Computed values

Fe2WO6 (I41/amd) by PBE → volume 25.2 Å³/atom; vs measured: Fe2WO6 (Pbcn): volume = 10.59 Å³/atom (diffraction)
KLa2MnS5 (I4/mcm) by r2SCAN → volume 24.6 Å³/atom
NaBaCdAs2 (Pmmm) by HSE06 → volume 26.8 Å³/atom
LiNiPd2 (Cmmm) by r2SCAN → volume 12.9 Å³/atom
ThHfPt2 (P21/m) by r2SCAN → volume 21.5 Å³/atom
BaCaCo4O7 (P1) by r²SCAN+U → volume 13.6 Å³/atom
CsScF4 (P4/mmm) by PBE → volume 19.5 Å³/atom
CoPd2H2 (I4/mmm) by PBE → volume 9.8 Å³/atom
Ni16N3 (R-3m) by r2SCAN → volume 10.1 Å³/atom
PdSeS (P21) by optB86b-vdW → volume 20.5 Å³/atom
Rb2PdAu2(CN)4 (C2/c) by r²SCANh → volume 21.7 Å³/atom
NaLi3SiS4 (Aea2) by r²SCANh → volume 20.7 Å³/atom
NiMnTeO6 (P312) by r²SCAN+U → volume 10.1 Å³/atom
LaBiIrO6 (P-1) by r2SCAN → volume 14.4 Å³/atom
Na2Ni3RuO8 (C2/m) by r²SCAN+U → volume 11.7 Å³/atom
CaMgMn2Ge2 (P4mm) by r2SCAN → volume 19.6 Å³/atom
Cu3PSe4 (Pmn21) by r²SCAN+D3 → volume 20.0 Å³/atom; vs measured: volume = 20.45 Å³/atom (diffraction)
HgZn(SCN)4 (I-4) by r2SCAN → volume 20.3 Å³/atom; vs measured: volume = 19.51 Å³/atom (293 K, diffraction)
BeMnO3 (C2/m) by r²SCAN+U → volume 8.4 Å³/atom
YNi2B2 (I4/mmm) by r2SCAN → volume 11.8 Å³/atom
LiBC2O6 (C2221) by r2SCAN → volume 10.6 Å³/atom
YFe4Rh2 (P42/mnm) by r2SCAN → volume 15.6 Å³/atom
NaC7 (Cmmm) by r²SCAN+rVV10 → volume 10.8 Å³/atom
Hg3Te2 (P21) by r2SCAN → volume 35.0 Å³/atom
Mg2TiSiO6 (R3) by r2SCAN → volume 9.5 Å³/atom
W6Ni16Be7 (Fm-3m) by r2SCAN → volume 10.6 Å³/atom
RbPbBr3 (Pnma) by r²SCAN+rVV10 → volume 36.8 Å³/atom
CaNiPb (Pnma) by r2SCAN → volume 21.9 Å³/atom
BaGa2Se4 (I422) by rev-vdW-DF2 → volume 28.7 Å³/atom
Pb2LaF7 (Imm2) by HSE06 → volume 15.5 Å³/atom
Tl8Co3Cl14 (C2/m) by r²SCAN+U+rVV10 → volume 26.7 Å³/atom
GdAg3In2 (R3m) by r2SCAN → volume 21.7 Å³/atom